Computed values

Formula, Symmetry, System, Method, Result, experiment
KCrTe, P4/nmm, -, r2SCAN+rVV10, V/N 28.8 A^3/atom, -
Cd2As3I, C2/c, -, r2SCAN+D4, formation energy per atom -0.30 eV atom⁻¹, -
NaMnF5, Immm, element: Mn, r2SCAN+U+V (U and V by linear response), largest atomic magnetic moment from r²SCAN+U+V 2.44 μ_B, -
Cs2HgSnTe4, I-42m, -, DD-RSH-CAM with spin-orbit coupling, calculated difference between the lowest direct and fundamental band gaps (E_dir − Eg) in DD-RSH-CAM 0.70 eV, -
ScOBr, Pmmn, -, G0W0 from r2SCAN, smallest direct energy gap from single-shot GW with r²SCAN orbitals and eigenvalues 6.31 eV; energy of the minimum direct gap above Eg in r²SCAN-based G₀W₀ 0.00 eV, -
GdPdSi, P-6m2, -, r2SCAN meta-GGA, mass density 8.14 g/cm3; cohesive energy 5.21 eV atom⁻¹; density of states at the Fermi level 0.48 per eV per atom, -
UPtSi, Cmcm, -, r2SCAN meta-GGA, mass density 12.77 g/cm3; energy relative to competing phases 18 meV/atom; cohesive energy 6.19 eV atom⁻¹; density of states at the Fermi level 0.80 per eV per atom, -
LuNiGe2, Cmcm, -, r2SCAN meta-GGA, mass density 9.30 g/cm3; energy relative to competing phases 27 meV/atom; cohesive energy 4.82 eV atom⁻¹; density of states at the Fermi level 0.35 per eV per atom, -
YPtAl, P-62m, -, r2SCAN meta-GGA, formation energy per atom -1.21 eV atom⁻¹, -
ReO(CN), P3m1, -, r2SCAN meta-GGA, mass density 7.36 g/cm3; energy relative to competing phases 584 meV/atom; cohesive energy 5.75 eV atom⁻¹; density of states at the Fermi level 0.49 per eV per atom, -
Zn2FeOCl5, Pmm2, -, r2SCAN+U+rVV10, maximum local magnetic moment 3.85 μ_B; saturation magnetic polarisation Js 0.00 T; energy of the lowest non-ferromagnetic order relative to the ferromagnetic state -153 meV per magnetic atom, -
Li5Cu3Re8O32, P2/m, -, r2SCAN meta-GGA, magnetization M 0.00 μB per atom, -
RaAcCuSe3, Cmcm, -, HSE06 hybrid DFT, calculated Eg 2.33 eV, -
NaGaSi2O6, P2, spin polarization neglected, r2SCAN meta-GGA, mass density 2.84 g/cm3; cohesive energy 5.67 eV atom⁻¹, -
AlB12C2, Cm, -, r2SCAN meta-GGA, V/N 7.7 A^3/atom, -
Cs2NaAlF6, R-3m, -, DFT (PBE), magnetization M 0.00 μB per atom, -
AgBaF4, I4/mcm, -, DFT (PBE), mass density 4.82 g/cm3; energy relative to competing phases -12 meV/atom; cohesive energy 4.04 eV atom⁻¹, -
B2 RhAl, Pm-3m, -, the RPA on formation and cohesion (on PBEsol's orbitals), formation energy in the random phase approximation -1.10 eV atom⁻¹; RPA cohesive energy 5.41 eV atom⁻¹, "formation enthalpy = -212.7 kJ/mol (powder, direct synthesis calorimetry)"
TlZnF3, Pm-3m, -, HSE06 hybrid DFT, calculated Eg 5.05 eV, -
PbCuO2Br, P21/m, -, r2SCANh, mass density 6.27 g/cm3; energy relative to competing phases 156 meV/atom, -
S2O7I3Cl3, P1, -, HSE06 hybrid DFT, calculated Eg 3.05 eV, -
CsRb2K2Br5, Immm, -, r2SCAN+rVV10, formation energy per atom -1.98 eV atom⁻¹, -
Rb2TaF6, I4/mmm, -, r2SCAN+rVV10, V/N 17.6 A^3/atom, -
TbPd3In2, P-3m1, -, DFT (PBE), K0 105 GPa, -